Simulation summary

Lu2Br5 (P21/m), +3% uniaxial strain along [010], other dimensions held | rVV10 | ΔE vs. the undeformed cell 5.254 meV/atom | axial stress under uniaxial loading (tensile positive) 1.855 GPa
TaW$_{4}$MoN$_{6}$ (P$\bar{6}$m2), biaxially strained by -1.5% in the (11$\bar{2}$0) plane | r2SCAN | atomic volume 10.1 A^3/atom
Au4Ag4Si (I4/mmm) | HSE06 (remark: doubtful: it relaxed to a cell whose proportions differ from the given one's by over 8%) | atomic volume 17.2 A^3/atom
Pb2SiS4 (Ama2) | PBEsol | calculated E$_{g}$ 1.61 eV
AmOBr, 2D sheet, +2.25% in-plane biaxial strain | PBEsol | nearest-neighbor distance averaged over all atoms 2.598 Å | out-of-plane distance between the outermost atoms 5.495 Å | shortest O nearest-neighbour distance 2.293 Å | longest O bond length in the first coordination shell 2.293 Å
Ba3OS2 (P-3m1), P3m1 order with 33% unlike pairs | HSE06 | calculated E$_{g}$ 3.09 eV
CaTiH$_{4}$ (R$\bar{3}$m) | MACE-MPA-0 (machine-learned potential) | B$_{0}$ 68 GPa
PbMgS2 (I-42d) | SCAN (remark: doubtful: it includes the strain energy of another functional's geometry) | E$_{f}$ -1.00 eV per atom
CoNiP (P4/nmm), +3% biaxial strain in the (100) plane | r2SCAN | calculated E$_{g}$ 0.00 eV
Mg$_{3}$S$_{2}$Te (P6$_{3}$mc) | MGGAC | hole eff. mass (directional harmonic avg.) 0.576 m_0
W$_{3}$TiC$_{2}$Ge$_{2}$ (P3m1) | HSE06 | elastic modulus C$_{33}$ 330.4 GPa | elastic modulus C$_{44}$ 168.2 GPa | ν$_{H}$ 0.308 | longitudinal sound velocity v$_{l}$ (polycrystalline) 5.540 km s⁻¹ | aggregate shear-wave velocity V$_{S}$ 2.915 km s⁻¹ | θ$_{D}$^el 411.5 K
W (P6$_{3}$/mmc) | PET-OMat-S (machine-learned potential) | atomic volume 16.6 A^3/atom [experiment: W (Im-3m): volume 15.85 Å³/atom (diffraction)]
AuAl$_{3}$In$_{2}$Se$_{8}$ (P$\bar{4}$), cell parameters taken from AgAl$_{3}$In$_{2}$Se$_{8}$ | HLE16 | hole eff. mass (directional harmonic avg.) 1.345 m_0 | median optical excitation energy 5.723 eV
Hf3TaBi2As2 (P3m1) | optB88-vdW | E$_{f}$ -0.42 eV per atom
HfZn$_{3}$Ga$_{3}$ (R$\bar{3}$m), biaxially strained by -1.5% in the (0001) plane | r2SCAN+SOC | atomic volume 17.3 A^3/atom
V$_{2}$S$_{3}$Se (P3m1) | LDA (VWN) | density of states N(E) averaged over approximately E$_{F}$ ± 0.2 eV 1.056 states/eV per atom | maximum site-projected spin moment 0.000 Bohr magnetons
Ge$_{2}$H$_{6}$O$_{2}$Se (Cmcm), cell parameters taken from Ge$_{2}$H$_{6}$O$_{2}$S | PBEsol+D3(BJ) | calculated minimum vertical band gap 2.566 eV
CaPbTe2 (P4/mmm) | TPSS | atomic volume 33.9 A^3/atom
C₈H₁₉AlCl₂N₂ (P2₁) | mBJ | effective mass of electrons 1.86 m_0
La2HfRh4Sn3 (P-4m2) | PBEsol | density of states N(E) averaged over approximately E$_{F}$ ± 0.2 eV 0.619 states/eV per atom
ZnTa$_{2}$O$_{6}$ (P4$_{2}$/mnm) | B3PW91 | E$_{onset}$ (α = 10 μm⁻¹) 5.216 eV | reflectance at 589 nm 13.83 % | refractive index n (λ = 589 nm) 2.184 | k at 589 nm 0.000 | refractive index n (λ = 193 nm) 2.901 | k at 193 nm 1.422
Ti$_{2}$Re$_{2}$S$_{7}$Se (P3m1), at 2 GPa | rev-vdW-DF2 | magnetic moment 0.02 μB/atom
Lu$_{2}$Cr$_{2}$C$_{3}$ (C2/m), biaxially strained by +0.8% in the (100) plane | PBEsol | atomic volume 12.4 A^3/atom
BAl$_{2}$P$_{2}$As (P3m1) | PBEsol | B$_{0}$ 94 GPa